Calculated properties

With GFN1-xTB (tight binding), we obtain for In<sub>6</sub>P<sub>5</sub>Sb in Cm (under uniaxial strain of +1% in the [100] direction) a volume of 27.7 Å³/atom.
Calculations on VW<sub>3</sub> in Cmmm (+1.6% (010) biaxial strain) with PET-OMAD-S (machine-learned potential) yield a volume of 15.3 Å³/atom.
Calculations on ScGa<sub>2</sub>AlS<sub>6</sub> in R3 with LDA yield a volume of 18.0 Å³/atom.
Calculations on Ti<sub>2</sub>InC MAX phase (at p = 12 GPa) with PW91 yield a volume of 14.1 Å³/atom.
Calculations on Na<sub>2</sub>La<sub>2</sub>Si<sub>3</sub>O<sub>10</sub> in I4/mmm with PET-OMAD-S (machine-learned potential) yield a volume of 10.8 Å³/atom.
Calculations on Zn<sub>2</sub>Al<sub>5</sub> in C2/m (-3% (001) biaxial strain) with r²SCAN yield a volume of 15.4 Å³/atom.
With GGA-PBEsol, we obtain for HfGeSiN4 in Cm a volume of 10.7 Å³/atom.
Calculations on MgSn<sub>2</sub>ZnO<sub>4</sub> in Imm2 (at p = 3 GPa) with r2SCAN+rVV10 yield a volume of 15.2 Å³/atom.
Calculations on MgZn<sub>4</sub>O<sub>5</sub> in I-4m2 with rigid-ion Morse (force field) yield a volume of 11.7 Å³/atom.
With LDA, we obtain for TaNb<sub>7</sub>N<sub>8</sub> in Fmm2 a volume of 10.5 Å³/atom.
Calculations on In3AlGa2P3As3 in P31m (-0.5% biaxial strain in the (0001) plane) with PET-OMAD-S (machine-learned potential) yield a volume of 23.9 Å³/atom.
Calculations on wurtzite gallium monophosphide with PET-OMat-S (machine-learned potential) yield a volume of 20.9 Å³/atom. In experiments on GaP (F-43m), the volume is 20.24 Å³/atom (diffraction).
Calculations on SiGe3O8 in C2 (-2% uniaxial strain along [010]) with PET-OMAD-S (machine-learned potential) yield a volume of 14.5 Å³/atom.
With GGA-PBE, we obtain for Sr<sub>2</sub>TiNbO<sub>6</sub> in P4/mmm a volume of 12.8 Å³/atom.
Calculations on TlGaF<sub>4</sub> in I-4m2 with r²SCAN yield a volume of 17.3 Å³/atom.
Calculations on HfWO5 in Pm (+0.75% biaxial strain in the (100) plane) with SevenNet-0 (machine-learned potential) yield a volume of 14.5 Å³/atom.
Calculations on Y<sub>3</sub>AlN<sub>4</sub> in Cmmm (Cmmm-ordered) with PET-MAD-S 1.6 (machine-learned potential) yield a volume of 13.3 Å³/atom.
Calculations on Co<sub>6</sub>TiSiGe<sub>5</sub> in P6mm (under uniaxial strain of +1.5% in the [0001] direction) with MACE-MPA-0 (machine-learned potential) yield a volume of 13.0 Å³/atom.
With LDA, we obtain for Cu<sub>2</sub>NbN<sub>2</sub>Br in P-6m2 (+4.5% (10-10) biaxial strain) a volume of 13.3 Å³/atom.
With MACE-MPA-0+D3(BJ) (machine-learned potential), we obtain for HfZrTi2O8 in Pm (+1% biaxial strain in the (001) plane) a volume of 11.7 Å³/atom.
With PET-OMat-S (machine-learned potential), we obtain for SbAuNiSn in P3m1 a volume of 20.4 Å³/atom.
With GGA-PBEsol, we obtain for ScCsRb2F6 in I4/m (biaxially strained by +2.4% in the (110) plane) a volume of 20.7 Å³/atom.
With MS2, we obtain for rhombohedral elemental antimony in R-3m (under uniaxial strain of +1% in the [11-20] direction) a volume of 29.4 Å³/atom. In the lab, unstrained Sb (R-3m) shows a volume of 30.14 Å³/atom (diffraction).
With rev-vdW-DF2, we obtain for MnBiTe3 in C2/m a volume of 29.9 Å³/atom.
With r²SCAN, we obtain for TiWRu<sub>2</sub> in P4/mmm (-3% (001) biaxial strain) a volume of 14.2 Å³/atom.
With WC, we obtain for rocksalt germanium(II) selenide (at p = 2 GPa) a volume of 21.0 Å³/atom. As measured, GeSe (Pnma) at ambient pressure has a volume of 22.57 Å³/atom (diffraction).
Calculations on parascandolaite (potassium trifluoromagnesate) with GGA-PBEsol yield a volume of 12.7 Å³/atom. Measurements on KMgF3 (Pm-3m) find a volume of 12.67 Å³/atom (diffraction).
Calculations on AgInTe2 in P-4m2 (at 0.5 GPa) with GGA-PBE yield a volume of 34.3 Å³/atom. Experiment gives AgInTe2 (I-42d) at ambient pressure a volume of 33.02 Å³/atom (diffraction).
Calculations on HMnO2 in Pnma (started as Pnma) with GGA-PBEsol (remark: not the ground state) yield a volume of 8.6 Å³/atom. In experiments on it, the volume is 8.72 Å³/atom (diffraction).
With r²SCAN, we obtain for hexagonal close-packed titanium (under uniaxial strain of +2.25% in the [0001] direction) a volume of 17.5 Å³/atom. As measured, unstrained Ti (P63/mmc) has a volume of 17.66 Å³/atom (diffraction).
Calculations on YB<sub>2</sub>C<sub>2</sub> in P4/mbm with PET-OMat-S (machine-learned potential) yield a volume of 10.2 Å³/atom.
Calculations on cubic Ag2O in Pn-3m (-1% biaxial strain in the (001) plane) with GGA-PBEsol yield a volume of 17.3 Å³/atom. In experiments on unstrained Ag2O (Pn-3m), the volume is 17.98 Å³/atom (diffraction).